DFT results

Q: What does r²SCAN+rVV10 give for a (1 0 0)-oriented surface of antimonselite (Sb2Se3)?
A: The surface energy is 0.2 J m⁻².

Task: estimate the r²SCAN+rVV10 result for the (110) surface of YRu2SiC (Cmcm).
Answer: surface energy 2.4 J m⁻²

Task: estimate the optB86b-vdW result for GeSe3 (P21/m).
Answer: V/N 25 Å³ per atom

Q: What does HSE06 give for Mn2V3O8 (C2/m, monoclinic)?
A: The theoretical smallest valence-to-conduction band separation at the same k-point is 2.60 eV, the mass density is 4.56 g/cm³ and the decomposition energy (negative if stable) is 26 meV/atom.

Q: What does r²SCAN+rVV10 give for CdGa4Sb4S (R3m, rhombohedral)?
A: The mass density is 5.44 g/cm³, the decomposition energy (negative if stable) is 8 meV/atom and the cohesion energy is 3.09 eV/atom.

Q: What does r2SCAN give for ordered Cd0.2Zn0.8O (Cmc21, orthorhombic)?
A: The V/N is 13 Å³ per atom.

Task: estimate the r2SCAN result for LaPd6Sb4 (P-6m2, hexagonal).
Answer: mass density 9.62 g/cm³, decomposition energy (negative if stable) 49 meV/atom, cohesion energy 4.15 eV/atom and density of states at the Fermi level 0.35 per eV per atom

Task: estimate the r²SCAN+rVV10 result for ordered Mg0.2Zn0.8Te (I-4, tetragonal).
Answer: enthalpy of formation -0.6 eV/atom

Task: estimate the HSE06 result for KSi2P3 (C2/c, monoclinic).
Answer: theoretical smallest valence-to-conduction band separation at the same k-point 1.77 eV

Q: What does r²SCAN+rVV10 give for Zr3N4 (Pnma)?
A: The theoretical Eg is 1.4 eV.
Measurements on it find a band gap of 1.8 eV (optical absorption).

Q: What does r2SCAN give for Mg2In4Sn2As8H (Cm) (no spin)?
A: The V/N is 26 Å³ per atom.

Task: estimate the RPBE result for Sr3Rh4Ga4 (I-43m, cubic) (remark: +0.31 eV on another face).
Answer: N adsorption energy (RPBE) 0.55 eV

Q: What does r²SCAN, of the electrons alone, at long wavelengths give for BaBeSiO4 (Cm, monoclinic)?
A: The Δn is 0.025 and the refraction index is 1.680.

Task: estimate the r²SCAN+rVV10 result for Ca4In2O (1 0 1) (I41/amd, tetragonal).
Answer: surface energy 0.9 J m⁻²

Q: What does r2SCAN give for the (210) surface of V6OsSi (Pm-3)?
A: The E_vac − EF is 4.1 eV.

Q: What does G₀W₀@r²SCAN give for CaScH5 (C2/c, monoclinic)?
A: The theoretical Eg (G0W0) is 2.97 eV.

Q: What does HSE06, as a correction to r²SCAN+rVV10 give for Mg2HgS3 (1 1 0) (Cmc21, orthorhombic)?
A: The ionisation energy (IE) of the most stable crystal face calculated with HSE06 is 7.02 eV and the EA (HSE06) is 3.99 eV.

Task: estimate the r2SCAN result for YPaRe4 (P-3m1, trigonal).
Answer: mass density 15.89 g/cm³, decomposition energy (negative if stable) 13 meV/atom, cohesion energy 6.97 eV/atom and density of states at the Fermi level 0.81 per eV per atom

Q: What does r2SCAN give for WMn3Ni12 (Im-3m, cubic)?
A: The net magnetic moment μ is 1.0 Bohr magnetons per atom.

Q: What does r2SCAN give for Heusler Ni2VGa (2 1 1) (spin-paired calculation)?
A: The E_vac − EF is 4.4 eV.

Task: estimate the r²SCAN+rVV10 result for cubic perovskite SrZrO3 (1 1 0).
Answer: surface energy 1.4 J m⁻²

Task: estimate the r2SCAN result for CaNd63 (Fm-3m, cubic).
Answer: enthalpy of formation 0.0 eV/atom

Task: estimate the r2SCAN result for Ca3AlN3 (0001) (P63/m, hexagonal).
Answer: surface energy 0.7 J m⁻²

Q: What does r2SCAN give for PdInSb (3 3 1) (F-43m, cubic)?
A: The surface energy is 0.7 J m⁻².